Simulation summary

| Formula | Symmetry | Case | Method | Computed E_g (direct) [eV] | measured |
|---|---|---|---|---|---|
| tetragonal Ga4NPAs2 | I-4 | biaxial ε_∥ = +1%, (001) plane | HSE06@PBE | 1.065 | - |
| rhombohedral ordered In0.75Ga0.25Se0.5S0.5 | R3m | biaxial ε_∥ = -0.5%, (0001) plane | PBE+D3(BJ) | 0.696 | - |
| tetragonal ordered In0.5Al0.5Sb | I-42d | biaxial ε_∥ = +2%, (001) plane | PW91 | 0.299 | - |
| PbNaAgSnSe4 | C2 | at 2 GPa | DFT-r2SCAN | 1.347 | - |
| hexagonal AlBN2 | P-6m2 | - | DFT-HSE06 | 3.656 | - |
| trigonal ScCu2InO4 | P-3m1 | biaxial ε_∥ = -3%, (0001) plane | DFT-HSE06 | 3.196 | - |
| Y2ScInN4 | R3m | - | DFT-PBEsol | 1.424 | - |
| SiO2 | P6222 | +3% biaxial strain in the (11-20) plane, other dimensions held | DFT-HSE06 | 7.424 | unstrained SiO2 (P42/mnm): optical gap 8.75 eV (single crystal, 290 K, optical absorption threshold) |
| Mg2SnGeO4 | Cm | - | HSE06@PBE | 2.540 | - |
| trigonal ordered Ge0.75Si0.25 | P3m1 | - | HSE06@PBE | 0.826 | - |
| hexagonal SnO2 | P6222 | - | DFT-PBE | 1.611 | SnO2 (P42/mnm): band gap 3.6 eV (n-type) |
| GaAs | F-43m | on the lattice of GaP | DFT-HSE06 | 2.200 | unstrained GaAs (F-43m): band gap 1.5 eV (0 K) |
| tetragonal ordered Ga0.25Al0.75P0.5Sb0.5 | P-4m2 | - | PBE0 | 2.199 | - |
| zincblende GaN | - | +2.4% (110) biaxial strain, out-of-plane dimension fixed | DFT-PBE | 1.055 | unstrained GaN (zincblende, F-43m): band gap 3.3 eV (0 K, direct) |
| hexagonal WSeS | P-6m2 | - | HSE06@PBE | 2.068 | WSeS (alloy, P63/mmc): optical gap 1.77 eV (1 layer, micro-photoluminescence peak) |
| CdZnMo2O8 | P2 | +1.6% biaxial strain in the (100) plane | WC | 2.008 | - |